DFT results

According to r²SCAN+U, Fe2(AsO4)(PO4) [C2, monoclinic] has a decomposition energy ΔEd (compound minus competing phases) of 36 meV per atom.

At the DD-r²SCANH with spin-orbit coupling level, rock-salt AgI shows a DD-r²SCANH direct–fundamental gap difference Eg,dir − Eg of 1.84 eV.

According to r²SCAN+U+rVV10, CsMoBr3 [I4/mcm, tetragonal] has a ρ_calc of 4.59 g/cm^3 and a decomposition energy ΔEd (compound minus competing phases) of 135 meV per atom.

According to DFT (PBE), Ir3Pd2Si3 [Pbam, orthorhombic] has an atomic volume of 14.1 Å^3/atom.

At the r²SCAN+rVV10 level, K2BaMo2O8 [R-3m, rhombohedral] shows a modulus of elasticity in shear of 19 GPa and an elastic modulus (E) of 49 GPa.

According to HSE06 hybrid DFT, CaGa2Se4 [I-4, tetragonal] has a computed Eg of 3.27 eV.

At the r2SCAN meta-GGA level, CsAuAs [Cmce] shows a formation energy per atom of -0.60 eV per atom.

According to r2SCAN meta-GGA, pseudo-hollandite RbCr5Se8 has a ρ_calc of 5.25 g/cm^3, a decomposition energy ΔEd (compound minus competing phases) of -19 meV per atom and an energy of cohesion of 3.70 eV per atom.

According to HSE06 hybrid DFT, Na2CoO3 [Cmc21] has a largest atom-resolved magnetic moment of 3.01 μB, a magnetization of 0.00 T and an energy gain of the FM state over the most stable alternative spin configuration of -182 meV per magnetic atom.

According to r²SCAN+U, LiCo2O4 [Imma, orthorhombic] has an E(lowest non-altermagnetic order) − E(lowest altermagnetic order) of 2.2 meV per magnetic atom, a mean altermagnetic spin-splitting energy ⟨ΔE⟩ of 0.032 eV and a largest altermagnetic splitting between spin-up and spin-down bands of 0.20 eV.

At the r2SCAN meta-GGA level, BiSI [I4/m, tetragonal] shows a formation energy per atom of -0.45 eV per atom. Measurements on BiSI (Pnma) find a formation enthalpy of -116.3 kJ/mol (powder, 298 K, decomposition pressure measurements).

At the r2SCAN meta-GGA level, LiHfSn [P63/mmc, hexagonal] shows an atomic volume of 18.9 Å^3/atom.

According to HSE06 hybrid DFT, Sr2HoNbO6 [I4/m, tetragonal] (remark: 4f levels left out) has a computed minimum direct band gap of 5.00 eV.

According to r²SCAN+rVV10, SbSiI7 [P-3, trigonal] has a magnetic moment per atom of 0.00 μB per atom.

At the r²SCAN+U level, Mg4Ni2SiO8 [I4/mmm, tetragonal] shows a largest atom-resolved magnetic moment of 1.65 μB, a magnetization of 0.00 T and an energy gain of the FM state over the most stable alternative spin configuration of -117 meV per magnetic atom.

According to r2SCAN meta-GGA, NbCoC [Pnma] has a ρ_calc of 8.87 g/cm^3, a decomposition energy ΔEd (compound minus competing phases) of 268 meV per atom, an energy of cohesion of 6.42 eV per atom and an electronic density of states at the Fermi level N(EF) of 0.20 per eV per atom.